Computed values

We ran r2SCAN meta-GGA on BaNiIn<sub>2</sub> (Cmcm, #63) and found that its volume is 25.9 A^3/atom.

When NaMnOF (P3m1, #156) is calculated with r2SCAN+U, the volume is 13.2 A^3/atom.

When GdLu<sub>2</sub>ScO<sub>6</sub> (P-1, #2) is calculated with DFT (PBE), the volume is 14.1 A^3/atom.

When K-dawsonite (KAl(CO<sub>3</sub>)(OH)<sub>2</sub>) is calculated with HSE06 hybrid DFT, the volume is 10.8 A^3/atom.

When HfBe<sub>3</sub>B<sub>2</sub> (P6/mmm, #191) is calculated with r2SCAN meta-GGA, the volume is 9.0 A^3/atom.

We ran r2SCAN meta-GGA on CaSi(BO<sub>3</sub>)<sub>2</sub> (R-3, #148) and found that its volume is 9.4 A^3/atom.

When Eu<sub>2</sub>Bi<sub>2</sub>S<sub>5</sub> (P-3m1, #164) is calculated with r2SCAN+D3, the volume is 25.8 A^3/atom.

We ran DFT (PBE) on ErRh2Si2 (I4/mmm) and found that its volume is 16.3 A^3/atom.

When K<sub>2</sub>P<sub>4</sub>O<sub>11</sub> (P1, #1) is calculated with r2SCAN meta-GGA, the volume is 15.6 A^3/atom.

We ran r2SCAN+U+rVV10 on LiMn<sub>2</sub>Cl<sub>4</sub> (P-3m1, #164) and found that its volume is 21.9 A^3/atom.

We ran r2SCAN+rVV10 on TlTbF<sub>6</sub> (Amm2, #38) and found that its volume is 11.8 A^3/atom.

When Na<sub>2</sub>CdS<sub>2</sub> (C2/m, #12) is calculated with r2SCAN meta-GGA, the volume is 23.1 A^3/atom.

In experiments on Cu2O(AsO4) (Pnnm), the volume is 13.06 Å³/atom (diffraction). When Cu<sub>2</sub>O(AsO<sub>4</sub>) (C2/m, #12) is calculated with r2SCAN meta-GGA, the volume is 12.4 A^3/atom.

When Na<sub>3</sub>Fe(PO<sub>4</sub>)<sub>2</sub> (C2/m, #12) is calculated with r2SCAN meta-GGA, the volume is 11.3 A^3/atom.

We ran r2SCAN meta-GGA on LiYbSb (F-43m, #216) and found that its volume is 23.9 A^3/atom.

We ran r2SCAN meta-GGA on Mn<sub>2</sub>Se<sub>3</sub> (P6<sub>3</sub>/mmc, #194) and found that its volume is 21.6 A^3/atom.

We ran r2SCAN+rVV10 on Eu<sub>3</sub>SnI<sub>8</sub> (P-3m1, #164) and found that its volume is 42.8 A^3/atom.

We ran HSE06 hybrid DFT on Li<sub>2</sub>ZnO<sub>2</sub> (P-4m2, #115) and found that its volume is 9.5 A^3/atom.

We ran r2SCAN meta-GGA on Li<sub>2</sub>Mn<sub>2</sub>OSe<sub>2</sub> (I4/mmm, #139) and found that its volume is 16.3 A^3/atom.

When LiNiH<sub>2</sub> (P4/mmm, #123) is calculated with r2SCAN meta-GGA, the volume is 7.1 A^3/atom.

We ran r2SCAN+rVV10 on KSc<sub>2</sub>InSe<sub>4</sub> (C2/m, #12) and found that its volume is 25.4 A^3/atom.

We ran r2SCAN meta-GGA on Pt<sub>2</sub>InAl<sub>2</sub> (P-3m1, #164) and found that its volume is 17.5 A^3/atom.

When Lu2AgRuO6 (Pnnm) is calculated with r2SCAN meta-GGA, the volume is 13.1 A^3/atom.

When CaCu<sub>2</sub>P<sub>2</sub> (I4/mmm, #139) is calculated with r2SCAN+rVV10, the volume is 15.4 A^3/atom.

We ran r2SCAN+U on KCr<sub>3</sub>O<sub>4</sub> (Pmmm, #47) and found that its volume is 12.8 A^3/atom.

We ran r2SCAN meta-GGA on BaPbMnO<sub>4</sub> (I4mm, #107) and found that its volume is 14.1 A^3/atom.

When K2Ce(PO4)2 (I41/amd) is measured, the volume is 15.86 Å³/atom (diffraction). When K<sub>2</sub>Ce(PO<sub>4</sub>)<sub>2</sub> (I4<sub>1</sub>/amd, #141) is calculated with r2SCAN meta-GGA, the volume is 16.0 A^3/atom.

When MgFe<sub>2</sub>As<sub>2</sub> (Pmma, #51) is calculated with r2SCAN meta-GGA, the volume is 18.9 A^3/atom.

We ran r2SCAN meta-GGA on LiCuF<sub>4</sub> (I4/mcm, #140) and found that its volume is 10.4 A^3/atom.

When TlMn<sub>3</sub>AlO<sub>8</sub> (R-3m, #166) is calculated with r2SCAN+rVV10, the volume is 14.2 A^3/atom.

When Tl2Ag2HfTe4 (C222) is calculated with r2SCAN+rVV10, the volume is 32.1 A^3/atom.

When In2Ti2O5 (C2/m) is calculated with HSE06 hybrid DFT, the volume is 16.4 A^3/atom.